| Formula | Symmetry | System | Method | Remark | Result | experimental value |
|---|---|---|---|---|---|---|
| hexagonal ScY | P-6m2 | neutral yttrium-on-scandium antisite, -2.4% biaxial strain in the (0001) plane, 36-atom supercell | DFT (PBEsol) | - | density of states within about 0.4 eV of the Fermi level 1.681 states/eV per atom | - |
| orthorhombic Al4CuTi | Cmmm | - | r2SCAN meta-GGA | - | density of states within about 0.4 eV of the Fermi level 0.410 states/eV per atom | - |
| hexagonal BiIn7 | P-6m2 | substitutional lead on the indium site (site 3 of 3), 4.76% Pb doping | LAK | doubtful: the k-mesh, or the interpolation on it, may be too coarse | density of states within about 0.4 eV of the Fermi level 0.465 states/eV per atom | - |
| TiIrO4 | Cmmm | neutral O vacancy (next to 2 Ir and 1 Ti), 24-atom cell | DFT (PBE) | - | density of states within about 0.4 eV of the Fermi level 0.443 states/eV per atom | - |
| cubic Al16Ir7Ti6 | Fm-3m | substitutional tin on the aluminum site (9-fold site), sublattice concentration 1/16 | DFT (PBE) | - | density of states within about 0.4 eV of the Fermi level 0.433 states/eV per atom | - |
| triclinic C4Ge2Si5Sn | P1 | neutral silicon vacancy (site 2 of 5), 24-atom supercell | DFT (PBEsol) | - | density of states within about 0.4 eV of the Fermi level 0.160 states/eV per atom | - |
| niobium diselenide | - | neutral selenium vacancy in a sheet, biaxial strain ε_∥ = +2.4%, cell size 36 atoms | DFT (PBEsol) | doubtful | density of states within about 0.4 eV of the Fermi level 0.552 states/eV per atom | - |
| tetragonal CuFe | P4/mmm | - | DFT (PBEsol) | - | density of states within about 0.4 eV of the Fermi level 0.860 states/eV per atom; spin polarisation near the Fermi level -52.46 %; largest spin moment on one atom 2.470 μB; Drude plasma energy (mean over directions) 6.699 eV; Drude plasma energy (in the basal plane) 6.786 eV; Drude plasma energy (along c) 6.523 eV | Fe0.5Cu0.5 (alloy, Fm-3m): ordered moment = 2.35 μB (for Fe, low-temperature saturation magnetization) |
| TiTaSi4 | F222 | Mo substituting for Ti, 1 in 6 | DFT (PBE) | - | density of states within about 0.4 eV of the Fermi level 0.324 states/eV per atom | - |
| tetragonal AgAl2Co | P4/mmm | neutral cobalt vacancy, 32-atom supercell | DFT (PBEsol) | - | density of states within about 0.4 eV of the Fermi level 0.364 states/eV per atom; spin polarisation near the Fermi level 1.80 %; net spin moment of the cell 1.625 μB; largest spin moment on one atom 0.470 μB | - |
| orthorhombic N3NbTiZr | Imm2 | neutral titanium-on-zirconium antisite, 30-atom supercell | r2SCAN meta-GGA | - | density of states within about 0.4 eV of the Fermi level 0.401 states/eV per atom | - |
| Hf2ZrCN2 | I4/mmm | neutral N vacancy, 30-atom cell | DFT (PBEsol) | - | density of states within about 0.4 eV of the Fermi level 0.246 states/eV per atom | - |
| monoclinic Bi2GeSb2SnTe8 | C2/m | - | DFT (PBEsol) | - | density of states within about 0.4 eV of the Fermi level 0.449 states/eV per atom | - |
| BaAlSi | P-6m2 | La substituting for Ba, 1 in 8 | r2SCAN meta-GGA | - | density of states within about 0.4 eV of the Fermi level 0.436 states/eV per atom | - |
| TaNbCr4 | F-43m | - | vdW-DF-C09 | - | density of states within about 0.4 eV of the Fermi level 1.072 states/eV per atom | - |
| orthorhombic Si4Ti3V | Pmmm | neutral silicon-on-vanadium antisite, 32-atom supercell | r2SCAN meta-GGA | - | density of states within about 0.4 eV of the Fermi level 0.570 states/eV per atom | - |
| D024 HfPt3 | - | - | optB88-vdW | - | density of states within about 0.4 eV of the Fermi level 0.201 states/eV per atom | - |
| trigonal As3BIn2 | P3m1 | neutral arsenic vacancy (next to 1 B), +3% biaxial epitaxial strain on (0001) (ordered-phase indexing), 24-atom simulation cell | DFT (PBE) | - | density of states within about 0.4 eV of the Fermi level 0.210 states/eV per atom | - |
| orthorhombic Rh3Ti2Zn3 | Fmmm | - | LAK | - | density of states within about 0.4 eV of the Fermi level 0.481 states/eV per atom | - |
| G-phase Ge7Ni16Ti6 | - | neutral nickel self-interstitial, 29-atom supercell | r2SCAN meta-GGA | - | density of states within about 0.4 eV of the Fermi level 0.621 states/eV per atom | - |
| orthorhombic Co3Fe2O8Zn | Imm2 | - | DFT (PBEsol) | - | density of states within about 0.4 eV of the Fermi level 0.524 states/eV per atom; spin polarisation near the Fermi level -84.35 %; largest spin moment on one atom 2.222 μB; energy of mixing from Fe5ZnO8 and Co5ZnO8 in the F-43m structure 8.042 meV/atom | - |
| Ti3NbCN3 | R3m | neutral Ti-on-Nb antisite, 32-atom cell | DFT (PBEsol) | - | density of states within about 0.4 eV of the Fermi level 0.380 states/eV per atom | - |
| rock-salt scandium nitride | - | substitutional zirconium on the scandium site, sublattice concentration 1/16 | DFT (PBEsol) | - | density of states within about 0.4 eV of the Fermi level 0.069 states/eV per atom | - |
| orthorhombic Ir2MoSi2Zr | Pmn2_1 | - | DFT-LDA | - | density of states within about 0.4 eV of the Fermi level 0.572 states/eV per atom | - |
| rhombohedral CGeSi2 | R3m | - | RPBE+D3 | - | density of states within about 0.4 eV of the Fermi level 0.257 states/eV per atom | - |
| alpha-tungsten carbide | - | substitutional phosphorus on the carbon site, sublattice concentration 1/18 | DFT (PBE) | - | density of states within about 0.4 eV of the Fermi level 0.130 states/eV per atom | - |
| MnFeCoSi | F-43m | - | DFT (PBE) | - | density of states within about 0.4 eV of the Fermi level 0.618 states/eV per atom; spin polarisation near the Fermi level 84.23 %; largest spin moment on one atom 2.635 μB | ordered moment = 2.22 μB (polycrystal, for Mn, 295 K, XMCD sum rules) |
| MnP-type palladium monogermanide(010) slab | Pnma | t_film = 5.3 Å | r2SCAN meta-GGA | - | density of states within about 0.4 eV of the Fermi level 0.413 states/eV per atom | - |
| Ti3CN2 | P-3m1 | neutral H interstitial, 48-atom cell | r2SCAN+rVV10 | - | density of states within about 0.4 eV of the Fermi level 0.335 states/eV per atom | - |
| Cu3Sn | P63/mmc | - | DFT-LDA | - | density of states within about 0.4 eV of the Fermi level 0.254 states/eV per atom | - |
| orthorhombic GeSi | Iba2 | substitutional arsenic on the silicon site, 12.5% As doping | RPBE | - | density of states within about 0.4 eV of the Fermi level 0.247 states/eV per atom | - |
| tetragonal Co3NV | P4/mmm | - | DFT (PBEsol) | - | density of states within about 0.4 eV of the Fermi level 1.193 states/eV per atom; spin polarisation near the Fermi level -26.61 % | - |